First-principles data

| Formula | Method | Mean atomic volume [Å³ per atom] | lab value |
|---|---|---|---|
| face-centered cubic Li | MEAM (force field) | 21.3 | volume = 21.35 Å³/atom (diffraction) |